First-principles data

SbFeO3 (R3m), uniaxial strain ∥ [1-100]: +1.5%; LAK; DOS within ~0.2 eV of EF 0.114 states/eV per atom; DOS spin polarization near EF -16.53 %; highest spin moment of any atom 4.216 μB
Ba2Fe2OS2F2 (I4/mmm), uniaxial strain ∥ [001]: -3.6%; GGA-PBEsol (remark: doubtful: the average over energy may be far from the value at the Fermi level itself, and can even change the other way); DOS within ~0.2 eV of EF 0.458 states/eV per atom; DOS spin polarization near EF -38.47 %
WSnS3Se (P3m1), under biaxial strain of +2% in the (0001) plane; vdW-DF-C09; DOS within ~0.2 eV of EF 0.259 states/eV per atom
NaGe2 (P-3m1), on the lattice of SrGe2; GGA-PBEsol; DOS within ~0.2 eV of EF 0.469 states/eV per atom; average Fermi velocity 5.069 10⁵ m/s
CoTi intermetallic (P-3m1); rVV10; DOS within ~0.2 eV of EF 1.367 states/eV per atom; DOS spin polarization near EF -42.19 %; highest spin moment of any atom 1.762 μB
RhCo2 intermetallic (P-3m1); GGA-PBE; DOS within ~0.2 eV of EF 1.213 states/eV per atom; average Fermi velocity 3.205 10⁵ m/s; DOS spin polarization near EF -50.44 %; highest spin moment of any atom 1.860 μB
CsCl-type VMn; GGA-PBEsol (remark: doubtful); DOS within ~0.2 eV of EF 0.352 states/eV per atom
VNb2CN2 (I4mm); r2SCAN meta-GGA; DOS within ~0.2 eV of EF 0.478 states/eV per atom; DOS spin polarization near EF 39.72 %; highest spin moment of any atom 1.784 μB
LiNiSn2 (P-3m1); GGA-PBEsol; DOS within ~0.2 eV of EF 0.458 states/eV per atom; average Fermi velocity 7.071 10⁵ m/s
YZrPt4 (F-43m), on the lattice of ScZrPt4; GGA-PBE; DOS within ~0.2 eV of EF 0.583 states/eV per atom
L10 iron platinum, under biaxial strain of -1% in the (001) plane; DFT-LDA (remark: doubtful); DOS within ~0.2 eV of EF 0.791 states/eV per atom
Na5PF2 (P4/mmm), at 12 GPa; GGA-PBE; DOS within ~0.2 eV of EF 0.105 states/eV per atom
RuSi2 (ruthenium silicide) (Fm-3m), in the CoSi2 lattice; GGA-PBE; DOS within ~0.2 eV of EF 0.597 states/eV per atom; average Fermi velocity 6.549 10⁵ m/s
Fe6CoNi intermetallic (P4/mmm), in the Fe6PtNi lattice; DFT-LDA; DOS within ~0.2 eV of EF 0.885 states/eV per atom; DOS spin polarization near EF -51.81 %; highest spin moment of any atom 2.639 μB
CuBr2 (copper dibromide) (C2/m), biaxially strained by +1.6% in the (001) plane, cell otherwise fixed; DFT-LDA; DOS within ~0.2 eV of EF 0.713 states/eV per atom; average Fermi velocity 3.282 10⁵ m/s
Al3BSb4 (R3m); DFT-LDA; DOS within ~0.2 eV of EF 0.029 states/eV per atom
cubic perovskite monostrontium ruthenate; WC; DOS within ~0.2 eV of EF 0.439 states/eV per atom; DOS spin polarization near EF -1.23 %; highest spin moment of any atom 0.997 μB [experiment: SrRuO3 (Pnma): ordered moment 1.4 μB (for Ru, neutron powder diffraction)]
In2LiGe (indium lithium germanide) (F-43m); MS2 (remark: doubtful); DOS within ~0.2 eV of EF 0.538 states/eV per atom; average Fermi velocity 7.940 10⁵ m/s
Fe3CoNi intermetallic (Fmm2), under biaxial strain of -3.6% in the (100) plane; GGA-PBEsol (remark: doubtful); DOS within ~0.2 eV of EF 0.972 states/eV per atom
ordered Ge0.5SiSn0.5C (P3m1); DFT-LDA; DOS within ~0.2 eV of EF 0.323 states/eV per atom
Ni3In2S2 (R-3m), +1.5% uniaxial strain along [0001]; r2SCAN meta-GGA; DOS within ~0.2 eV of EF 0.439 states/eV per atom
Heusler Cu2CoSn; AM05 (remark: not the ground state); DOS within ~0.2 eV of EF 0.821 states/eV per atom; average Fermi velocity 3.658 10⁵ m/s; DOS spin polarization near EF -49.66 %; highest spin moment of any atom 0.968 μB
TaWS2Se2, isolated sheet, uniaxially strained in-plane by +1.6%, normal to a shortest lattice vector, remaining dimensions unchanged; GGA-PBEsol; DOS within ~0.2 eV of EF 0.462 states/eV per atom; elastic strain energy 2.545 meV atom⁻¹; uniaxial stress as force per unit width (positive for tension) 1.854 N/m
HfTaSe4 (hafnium tantalum selenide), isolated sheet, biaxially strained in plane by +3%; PBEsol+SOC; DOS within ~0.2 eV of EF 0.456 states/eV per atom